Within EAM (force field), tetragonal TiCo₄Ag₃ (I4/mmm) is found to have an elastic constant C44 of 80.42 GPa, a Poisson's ratio (Hill average) of 0.351, a longitudinal speed of sound in a polycrystal of 4.969 km/s, a transverse speed of sound in a polycrystal of 2.383 km/s and an elastic Debye temperature of 328.2 K. VGeP (P4/nmm) was studied in DFT-r2SCAN, where its density of states within about 0.2 eV of the Fermi level equals 0.275 states/eV per atom. BaOBr (C2/m) was studied in HSE06+D3 (remark: doubtful: two programs disagree under rVV10), where its calculated band gap equals 4.35 eV. monoclinic K₂Pd₂PtTe₄ (C2/m) was studied in DFT-HSE06, where its energy of formation equals -0.80 eV/atom. trigonal AlB₃P₂As₂ (P3m1) was studied in rev-vdW-DF2, where its energy of formation equals -0.08 eV/atom. BaCaAg2As2 (P-3m1) was studied in DFT-HSE06, where its energy of formation equals -0.89 eV/atom. monoclinic FeNi₂Te₄ (C2/m) (+3% biaxial strain in the (001) plane, other dimensions held) was studied in CHGNet 0.3.0 (machine-learned potential), where its lowest optical phonon at the zone centre (negative if imaginary) equals 42.66 cm⁻¹. Within DFT-PBEsol, orthorhombic GaAl₂P₃ (Pmn2₁) (remark: without LO-TO splitting) is found to have a top optical phonon of 450 cm-1. In the lab, unstrained BaFeO3 (cubic perovskite, Pm-3m) shows a saturation moment per atom of 0.7 μB (powder, in a saturating field, magnetisation). Within BEEF-vdW, cubic BaFeO₃ (Pm3̄m) (-2.25% biaxial strain in the (001) plane) is found to have a net moment of 0.71 μB/atom. tetragonal PtPd₂In₃ (P4/mmm) was studied in HSEsol+SOC, where its density of states within about 0.2 eV of the Fermi level equals 0.312 states/eV per atom. Experimentally, YB2 (P6/mmm) has a resistivity of 39 μΩ cm (300 K). AlB2-type YB2 (P6/mmm) was studied in DFT-r2SCAN, where its phonon-limited resistivity at 300 K equals 14.5 μΩ cm. cubic Ti₃Ge (Pm3̄n) was studied in SevenNet-l3i5 (machine-learned potential), where its bulk modulus equals 135 GPa. tetragonal HfNb₃Ru₂ (P4/mmm) was studied in HISS, where its volume equals 17.1 Å³/atom. Within HSEsol, tetragonal AsTe (I4/mmm) (remark: without LO-TO splitting) is found to have a top optical phonon of 238 cm-1. Within HSE03, tetragonal ordered Mg₀.₂Hg₀.₄Zn₀.₄Se (I4̄m2) is found to have a calculated band gap of 1.19 eV. Rb4PbP2 (R-3m) was studied in DFT-PBEsol, where its energy of formation equals -0.07 eV/atom. Within PET-OMat-S (machine-learned potential), cubic ZrTaV₄ (F4̄3m) is found to have a bulk modulus of 145 GPa. trigonal Ba₂Zn₂O₂SeTe (P3m1) was studied in PET-OMat-S (machine-learned potential) (remark: without LO-TO splitting), where its top optical phonon equals 547 cm-1. trigonal ZrSn₂Te₆ (P3̄1m) was studied in BEEF-vdW (remark: doubtful: it relaxed to a cell whose proportions differ from the given one's by over 8%), where its density of states within about 0.2 eV of the Fermi level equals 0.996 states/eV per atom. Within DFT-PBEsol, rhombohedral Ba₃Sc₄O₉ (R3̄) (+1.5% biaxial strain in the (11-20) plane) (remark: without LO-TO splitting) is found to have a top optical phonon of 696 cm-1. orthorhombic RuPt₂ (Cmcm) was studied in DFT-HSE06 (remark: doubtful: it includes the strain energy of another functional's geometry), where its energy of formation equals 0.12 eV/atom. Within DFT (LDA), hexagonal HfCuSn (P6₃mc) (remark: doubtful: it includes the strain energy of another functional's geometry) is found to have an energy of formation of -0.34 eV/atom. Within DFT-HSE06, Ta3NbCo4Si4 (P-43m) is found to have a calculated band gap of 1.81 eV. Within PET-OMAD-S (machine-learned potential), cubic NaAgS (F4̄3m) is found to have an energy of formation of -0.54 eV/atom. Within DFT-PBEsol, triclinic Au₂SbAsS₄ (P1) (remark: doubtful) is found to have a static permittivity of 20.5. Within DFT-PBEsol, orthorhombic InAg₂Sb (Pmmm) is found to have a calculated band gap of 0.00 eV. Within DFT-HSE06, rhombohedral CsInBr₂ (R3̄m) (+1.5% biaxial strain in the (0001) plane) is found to have a calculated band gap of 3.40 eV. Within vdW-DF-cx, trigonal LiHgBiF₆ (P3) is found to have a calculated band gap of 3.05 eV. Within HISS, orthorhombic ordered Ba₀.₅Sr₀.₅AgP₀.₅As₀.₅ (Imm2) is found to have a calculated band gap of 0.98 eV. rhombohedral B₂PSb (R3m) was studied in DFT (LDA), where its calculated band gap equals 0.35 eV. CoSi2 (I4/mcm) (at 6 GPa) was studied in DFT (LDA), where its density of states within about 0.2 eV of the Fermi level equals 0.327 states/eV per atom. Within DFT-r2SCAN, rhombohedral Sr₂BiI (R3̄m) (remark: without LO-TO splitting) is found to have a top optical phonon of 133 cm-1.